corundum-type Ga₂O₃; PBEsol; lowest Γ-point phonon frequency excluding acoustic modes (imaginary reported as negative): 150.6 1/cm; mean electronic dielectric constant ε_∞: 4.373; polarization-averaged long-wavelength refractive index: 2.091; birefringence (n_e − n_o): -0.030; vs observed: electronic permittivity 3.69 (α, corundum); Ga2O3 (R-3c): refractive index 2.01 (film, 269 nm, at 633 nm, spectroscopic ellipsometry)
RbInZr₂O₆ [I-42m], at p = 6 GPa; revPBE; atomic volume: 13.5 Å^3/atom
TiSi₅C₆ [P3m1]; PET-OMAD-S (machine-learned potential); heat of formation: -0.20 eV atom⁻¹
CdZnSSe [P3m1], +1.5% biaxial strain parallel to (11-20); PBEsol; theoretical minimum direct band gap: 0.530 eV; vs observed: Cd0.5Zn0.5S0.5Se0.5 (wurtzite, P63mc): band gap 2.45 eV (film, 300 K, optical transmission)
tetragonal BaTiO₃ [P4mm], +1.5% biaxial strain parallel to (001); PBEsol; lowest Γ-point phonon frequency excluding acoustic modes (imaginary reported as negative): -212.8 1/cm; mean electronic dielectric constant ε_∞: 6.475; polarization-averaged long-wavelength refractive index: 2.545; vs observed: unstrained BaTiO3 (P4mm): electronic permittivity 5.8 (square of refractive index), refractive index 2.365 (at 546 nm)
ZrTi2CrC4 [C2/m], -1% biaxial strain in the (001) plane; PET-OMat-S (machine-learned potential); atomic volume: 10.4 Å^3/atom
CaZn₂P₂ [P-3m1], +1% biaxial strain parallel to (0001); PBEsol; theoretical bandgap: 0.69 eV
stannite-type Cu₂HgSnSe₄, +3% uniaxial strain parallel to [001]; PBEsol; atomic volume: 24.3 Å^3/atom; vs observed: unstrained Cu2HgSnSe4 (I-42m): volume 24.25 Å³/atom (diffraction)
ScTaN₂ [P6₃/mmc], applied [11-20]–[0001] shear of +1.5%; PBEsol; average DOS within approximately ±0.2 eV of the Fermi level: 0.018 states/eV per atom; strain-induced change in total energy: 1.567 meV per atom; shear stress: 3.133 GPa
TiCoZn₂ [Fm-3m]; PBEsol; atomic volume: 12.7 Å^3/atom
InBiSTe₂, sheet; revTPSS (remark: doubtful); IP: 6.01 eV
BiRhO₂S [P4mm]; MACE-MPA-0 (machine-learned potential) (remark: without LO-TO splitting); maximum zone-center phonon frequency (no LO-TO splitting): 418 1/cm